DFT results

compound & space group & case & experimental value & theory & remark & result \\
\hline
ordered Cd0.5Zn0.5Se0.5Te0.5 & P3m1, trigonal & biaxially strained by +2.25% in the (11-20) plane & - & Stillinger-Weber (force field) & - & cell volume per atom 28.8 Å3/atom \\
InSbSeTe2 & - & freestanding sheet & - & revTPSS & doubtful & EA 4.35 eV \\
Mg2CaAs2 & P-3m1, trigonal & - & - & DFT (PBE) & - & static dielectric constant 16.3 \\
rhombohedral MoS2 & - & under 1 GPa & - & MACE-MPA-0+D3(BJ) (machine-learned potential) & - & lowest optical phonon frequency at Γ (imaginary shown as negative) 295.8 cm⁻¹ \\
ordered PbS0.5Se0.5 & P4/mmm, tetragonal & - & - & DFT (LDA) & - & cell length a 4.211 Å; unit-cell edge length c 5.957 Å; ρ_calc 8.261 g/cc; mean nearest-neighbour distance 2.978 Å \\
Ni4YBa2O8 & Cmmm, orthorhombic & - & - & MACE-MPA-0 (machine-learned potential) & - & lowest optical phonon frequency at Γ (imaginary shown as negative) 53.68 cm⁻¹ \\
ordered ZnSn0.5Ge0.5O3 & R3, rhombohedral & - & - & DFT (LDA) & - & hole eff. mass (directional harmonic avg.) 2.392 m0 \\
AlGa2N3 & P63mc, hexagonal & biaxially strained by -3% in the (10-10) plane & - & DFT (PBEsol) & - & cell volume per atom 10.6 Å3/atom \\
Al5Cu2NiCo2 & P4mm, tetragonal & biaxially strained by +0.75% in the (001) plane & - & DFT (PBEsol) & - & cell volume per atom 12.1 Å3/atom \\
rutile MgF2 & P42/mnm & +1.5% biaxial strain in the (001) plane & - & DFT (PBE) & - & strain perpendicular to the (001) plane -0.864 % \\
rock-salt RbBr & - & - & band gap 7.4 eV (rocksalt) & DFT (r2SCAN) & - & calculated E_g (direct) 4.885 eV \\
VS2 & - & freestanding sheet, biaxial in-plane strain ε = -2.4% & - & hybrid DFT (HSE06) & doubtful & total magnetic moment per atom 0.25 μB per atom \\
Pb2SnSeTe2 & P3m1, trigonal & - & - & r2SCAN+rVV10 & - & calculated band gap 0.57 eV \\
Zn3P2O8 & C2/c, monoclinic & +0.8% strain applied along the [010] axis & unstrained Zn3P2O8 (C2/c): volume 12.80 Å³/atom (diffraction) & DFT (PBE) & - & cell volume per atom 13.8 Å3/atom \\
Ga3Fe & P42/mnm, tetragonal & biaxially strained by +2.4% in the (001) plane & - & PBE0 & - & calculated band gap 1.41 eV \\
Pb & Im-3m, cubic & - & Pb (Fm-3m): volume 30.32 Å³/atom (diffraction) & DFT (PBE) & - & cell volume per atom 32.0 Å3/atom \\